Simulation summary

## FeCo2Ni3 [P4mm]
MACE-MPA-0 (machine-learned potential) results
ΔHf: 0.00 eV/atom

## CuAuSn (001) surface [I4/mmm], 19.4 Å slab
DFT (PBEsol) results
specific surface energy: 0.99 J/m2

## cubic ScN (001) surface, 15.8 Å slab
DFT (r2SCAN) results
E_vac − E_VBM: 3.69 eV

## MoFe2B4 (001) surface [Immm], 6.3 Å slab
DFT (PBE) results
vacuum work function: 4.46 eV

## ScS, thin (110)-oriented layer, thickness ≈ 11 Å
optB88-vdW results
D(E) averaged from about 0.2 eV below to about 0.2 eV above EF: 0.511 states/eV per atom

## rhombohedral InSe, 2D form, 1-layer
DFT (r2SCAN) results
E_vac − E_VBM: 6.24 eV

## Ga2SeS, 2D form
DFT (r2SCAN) results
E_vac − E_CBM: 3.59 eV

## SnPtS2Se2 [P3m1], neutral Se-on-Pt antisite, pure-element reservoirs, 24-atom supercell
PET-OMat-S+D3(BJ) (machine-learned potential) results
defect formation energy: 1.76 eV

## In2AlPAs2 [Cm]
PET-MAD-S 1.6+D3(BJ) (machine-learned potential) results
remark: without LO-TO splitting
highest phonon wavenumber at q = 0 (without LO–TO splitting): 411 cm-1

## SnGe2O6 [C2], neutral Ge self-interstitial, pure-element reservoirs, 36-atom supercell
r2SCAN+rVV10 results
defect formation energy: 1.91 eV

## LaAgAl3 [I4mm]
r2SCAN+SOC results
calculated bandgap: 0.00 eV

## InSb, thin (110)-oriented layer, thickness ≈ 9 Å
PBEsol+D3 results
E_vac − E_CBM: 3.87 eV

## WMoGe2Si2 (110) surface [P4mm], 4.6 Å slab
DFT (r2SCAN) results
remark: doubtful: it includes the strain energy of another functional's geometry
specific surface energy: 1.98 J/m2

## CuPt-type InAlP2 (11-20) surface, 4.0 Å slab
r2SCAN+SOC results
calculated bandgap: 2.38 eV
lab value: In0.5Al0.5P (zincblende random alloy, F-43m): smallest direct gap = 2.6 eV (film, low-temperature optical absorption)

## TaNbS4, 2D form
WC results
D(E) averaged from about 0.4 eV below to about 0.4 eV above EF: 0.487 states/eV per atom

## TaC (110) surface [F-43m], 17.0 Å slab
r2SCAN+rVV10 results
remark: doubtful: it includes the strain energy of another functional's geometry
specific surface energy: 2.63 J/m2
lab value: TaC (phase not stated): mean surface energy = 1.29 J/m² (1373 K)

## Cr2V2O7 [C2/m], neutral vanadium-on-Cr antisite, 33-atom supercell
DFT (PBE) results
total magnetization of the cell: 23 Bohr magnetons
maximum spin magnetic moment on a single atom: 2.486 Bohr magnetons

## Ga5P2As3 (11-20) surface [R3m], 5.9 Å slab
DFT (PBEsol) results
specific surface energy: 0.79 J/m2

## V2Cl3Br3, 2D form
DFT (r2SCAN) results
remark: doubtful: the cells may differ in a second way, such as a distortion that only some of them made, so their differences needn't come from the stated change
calculated largest eigenvalue gap in the neighborhood of the Fermi level: 1.951 eV
calculated HOMO-LUMO energy gap ΔEHL: 0.000 eV

## MnP-type CrP (100) surface [Pnma], 7.9 Å slab
DFT (PBEsol) results
remark: doubtful
vacuum work function: 4.97 eV

## YLuCl6 [C2]
DFT (r2SCAN) results
remark: doubtful: it includes the strain energy of another functional's geometry
ΔHf: -2.60 eV/atom

## Sn3Ge2SiN8 [Pm], neutral Sn-on-Ge antisite (site 2 of 2), pure-element reservoirs, 28-atom supercell
DFT (r2SCAN) results
defect formation energy: 1.27 eV

## ZrCl4 [P2/c]
optB88-vdW results
calculated bandgap: 3.44 eV

## Mo2Re [Fmmm], (001) surface, 19.9 Å film
DFT (PBE) results
specific surface energy: 2.95 J/m2